{"formula": "ordered TiS1.5Te0.5", "sg": "P3m1, #156", "xc": "r2SCAN+D3(BJ)", "E_f [eV per atom]": -1.40}
{"formula": "Cs4Pt2S2TeSe", "sg": "Cm", "xc": "DD-PBE0", "theoretical direct gap Eg,dir [eV]": 2.578}
{"formula": "C49-titanium disilicide", "xc": "HSE06", "lowest Γ-point phonon frequency excluding acoustic modes (imaginary reported as negative) [cm^-1]": 199.1}
{"formula": "Ge3Si11", "sg": "R3m, #160", "case": "ε = +2.4% along [1-100], all other strain components zero", "xc": "r²SCAN", "theoretical electronic band gap [eV]": 0.64}
{"formula": "V2Ni", "sg": "Fmmm, #69", "xc": "PBEsol", "bulk modulus B0 [GPa]": 216}
{"formula": "Ni3Sn-type Ni3In", "xc": "r²SCAN", "remark": "without LO-TO splitting", "highest Γ-point phonon frequency [cm^-1]": 267}
{"formula": "Y6TeO12", "sg": "R-3", "xc": "G0W0+BSE", "binding energy of the lowest Q = 0 exciton [eV]": 0.614, "real part of the complex refractive index at 589 nm with excitonic effects": 1.991}
{"formula": "eta-AuSn4", "sg": "Ccce, #68", "case": "+1.6% [100] uniaxial strain", "xc": "PET-OMAD-S (machine-learned potential)", "remark": "without LO-TO splitting", "highest Γ-point phonon frequency [cm^-1]": 138}
{"formula": "SrPtAuZn", "sg": "R3m, #160", "xc": "HISS+SOC", "mean atomic volume [Å^3/atom]": 22.9}
{"formula": "MgCu4Te2Se3", "sg": "P1, #1", "xc": "HSE06", "theoretical electronic band gap [eV]": 0.00}
{"formula": "KNaCs2Se2", "sg": "P4mm", "xc": "LDA", "optical transition energy (median) [eV]": 4.276, "hole effective mass (harmonic mean over directions) [m0]": 1.369}
{"formula": "BaCu3O4", "sg": "Cmmm", "case": "+3% uniaxial strain along [001]", "xc": "CHGNet 0.3.0 (machine-learned potential)", "lowest Γ-point phonon frequency excluding acoustic modes (imaginary reported as negative) [cm^-1]": 29.85}
{"formula": "Ti3Mo3Sb2", "sg": "R32, #155", "xc": "HSE06", "theoretical electronic band gap [eV]": 0.00}
{"formula": "Sn4Si3C", "sg": "P3m1, #156", "xc": "HSE06", "lowest Γ-point phonon frequency excluding acoustic modes (imaginary reported as negative) [cm^-1]": 48.08}
{"formula": "BaZnO2", "sg": "P3121", "case": "-3% uniaxial strain along [1-100]", "xc": "HSE06", "remark": "without LO-TO splitting", "highest Γ-point phonon frequency [cm^-1]": 644}
{"formula": "BaCa2Mg", "sg": "Fm-3m, #225", "xc": "r²SCAN", "remark": "doubtful", "Fermi velocity averaged over the Fermi surface [10⁵ m/s]": 3.545}
{"formula": "Fr2LiScBr2Cl4", "sg": "I4/mmm", "xc": "r²SCAN", "lowest Γ-point phonon frequency excluding acoustic modes (imaginary reported as negative) [cm^-1]": -52.31, "relative permittivity εr (electronic contribution, averaged over directions)": 3.128, "polarization-averaged long-wavelength refractive index": 1.769, "birefringence (ne − no)": 0.020}
{"formula": "Ga4NP2Sb", "sg": "P3m1, #156", "case": "+1% [1-100] uniaxial strain", "xc": "HISS", "theoretical electronic band gap [eV]": 0.00}
{"formula": "AlPOTe3", "sg": "P1, #1", "xc": "mBEEF", "E_f [eV per atom]": -0.71}
{"formula": "BiSb3S4TeSe", "sg": "Cm, #8", "xc": "HSE06+D3(BJ)", "me* [m0]": 0.66}
{"formula": "ordered InAs0.8Sb0.2", "sg": "R3m, #160", "case": "P = 1 GPa", "xc": "r²SCAN", "length of lattice vector a [Å]": 4.358, "cell parameter along the c axis [Å]": 53.42, "density ρ [g/cm3]": 5.643, "⟨dNN⟩ [Å]": 2.645, "smallest first-neighbour distance of arsenic [Å]": 2.620, "longest As–X distance (X = first-shell neighbor) [Å]": 2.654}
{"formula": "Li2SnSe3", "sg": "Imm2", "xc": "LDA", "theoretical electronic band gap [eV]": 0.96}
{"formula": "InAlP2", "sg": "P3m1", "case": "+1.5% biaxial strain in the (0001) plane", "xc": "GFN1-xTB (tight binding)", "mean atomic volume [Å^3/atom]": 24.3}
{"formula": "Mo4InGeC2", "sg": "P-6m2, #187", "xc": "PBEsol", "lowest Γ-point phonon frequency excluding acoustic modes (imaginary reported as negative) [cm^-1]": 73.66, "phonon-induced electrical resistivity parallel to the basal plane at 300 K [μΩ cm]": 23.70, "ρc (phonon-limited, 300 K) [μΩ cm]": 130.7, "EPC constant λ": 0.626, "electron mean free path (EMFP) at 300 K [nm]": 3.562}
{"formula": "Sr2KTl3O4", "sg": "Cm, #8", "xc": "MACE-MPA-0+D3(BJ) (machine-learned potential)", "Hill-averaged shear modulus GH [GPa]": 14.27, "Young's modulus (Voigt–Reuss–Hill average) [GPa]": 37.66, "largest normal-mode wavenumber at the simulation cell's Brillouin-zone center [cm^-1]": 392.0, "mixing enthalpy with respect to R-3m SrTl2O2 and R-3m SrK2O2 [meV per atom]": -75.33, "ν (Hill average)": 0.320, "aggregate compressional wave velocity VP [km/s]": 2.769}
{"formula": "LiCu3O2", "sg": "P2", "xc": "PBEsol", "theoretical direct gap Eg,dir [eV]": 1.142}
{"formula": "YPd2Ge2", "sg": "I4/mmm, #139", "xc": "WC", "mean atomic volume [Å^3/atom]": 17.9}
{"formula": "ordered SnS0.125Se0.375Te0.5", "sg": "R-3m, #166", "xc": "rev-vdW-DF2", "mean atomic volume [Å^3/atom]": 30.4}
{"formula": "Ti2Se", "sg": "P63/mmc", "xc": "HSE06", "mean atomic volume [Å^3/atom]": 17.2, "experiment": "Ti2Se (Pnnm): volume 16.46 Å³/atom (diffraction)"}
{"formula": "Mg2AgGaTe4", "sg": "I-42m, #121", "case": "+1.5% [001] uniaxial strain", "xc": "HISS", "theoretical direct gap Eg,dir [eV]": 2.581, "strain-induced change in total energy [meV per atom]": 0.623, "stress along the uniaxial loading direction (positive for tension) [GPa]": 0.427}
{"formula": "AuCu", "sg": "Pm-3m, #221", "xc": "r2SCAN+D3(BJ)-ATM", "E_f [eV per atom]": -0.04, "experiment": "AuCu (AuCu I, P4/mmm): formation enthalpy -17.9 kJ/mol (298 K)"}
{"formula": "In6P4SbAs", "sg": "Cm, #8", "case": "(010) plane strained biaxially by +1.5%", "xc": "PBEsol", "remark": "without LO-TO splitting", "highest Γ-point phonon frequency [cm^-1]": 308}